DFT results

HgB$_{2}$TiO$_{6}$ [R$\bar{3}$], -0.75% biaxial strain in the (0001) plane by DFT-PBE -> E$_{strain}$ 1.026 meV atom⁻¹, mean in-plane stress σ$_{∥}$ (positive = tensile) -2.012 GPa
ordered W$_{0.75}$Mo$_{0.25}$S$_{2}$ [P$\bar{6}$m2] by rVV10 -> bulk elastic modulus 59 GPa
iron platinum [R$\bar{3}$m] by DFT-r2SCAN -> near-Fermi-level density of states (DOS, window half-width ≈ 0.2 eV) 0.780 states/eV per atom, average Fermi velocity 4.596 10⁵ m/s, spin polarization near E$_{F}$ -57.76 %, largest on-site spin moment 3.124 μB [lab value: FePt (P4/mmm): ordered moment = 2.8 μB (for Fe)]
Co$_{2}$CuAl [P4/mmm] by PET-OMat-S (machine-learned potential) -> cell volume per atom 11.4 Å3/atom